DFT results

PBE run on MnFe2O4 [Fd-3m, No. 227] finished: net magnetic moment μ = 1.00 μB per atom [expt.: saturation moment per atom 0.657 μB (spinel, approximate)]
LDA run on WVSeTe3 [P3m1, No. 156], on the lattice of WMoSeTe3 finished: net magnetic moment μ = 0.12 μB per atom
TPSS run on CoPt [P6_3/mmc, No. 194], spins alternating (10-10) planes finished: net magnetic moment μ = 0.00 μB per atom [expt.: CoPt (L1_0, P4/mmm): saturation moment per atom 0.95 μB (sample only partially ordered, neutron diffraction)]
PBE run on MnCo3 [P4/mmm] finished: net magnetic moment μ = 2.04 μB per atom [expt.: Co0.75Mn0.25 (alloy, Fm-3m): saturation moment per atom 0.5 μB (magnetisation)]
PBE run on CoNiSn2 [Pmm2, No. 25], +2.4% uniaxial strain along [100], other dimensions held finished: net magnetic moment μ = 0.11 μB per atom
vdW-DF2 run on WVS2Se2 [P3m1, No. 156] finished: net magnetic moment μ = 0.15 μB per atom
PBE run on spinel Co2AlO4 finished: net magnetic moment μ = 1.00 μB per atom
PBE+U run on Na3Fe2ZnF9 [P4/mmm, No. 123] finished: net magnetic moment μ = 0.00 μB per atom
WC run on K2CoPdF6 [P4/mmm, No. 123], on the lattice of K2CoNiF6 (remark: doubtful: a missing or small moment may come from starting with too little spin, or none) finished: net magnetic moment μ = 0.25 μB per atom
PBE run on CuFeC [Fdd2, No. 43] finished: net magnetic moment μ = 0.00 μB per atom
HSEsol run on MoReTe4 [P-6m2, No. 187], at 1.5 GPa finished: net magnetic moment μ = 0.17 μB per atom
vdW-DF-cx run on Fe6Co5Ni [Pmmm, No. 47], +1.6% uniaxial strain along [010] finished: net magnetic moment μ = 2.17 μB per atom
LDA run on Fe3Co4PtPd4 [Pmm2, No. 25] finished: net magnetic moment μ = 1.40 μB per atom
PBE run on Sr2HfRuO6 [I4/m, No. 87], +1.2% uniaxial strain along [110] finished: net magnetic moment μ = 0.20 μB per atom
PW91 run on magnetite (Fe3O4) [Fd-3m, No. 227] finished: net magnetic moment μ = 0.57 μB per atom [expt.: saturation moment per atom 0.586 μB (inverse spinel, low temperature)]
BLYP run on FeIr3Sn4 [R3] (remark: not the ground state) finished: net magnetic moment μ = 0.16 μB per atom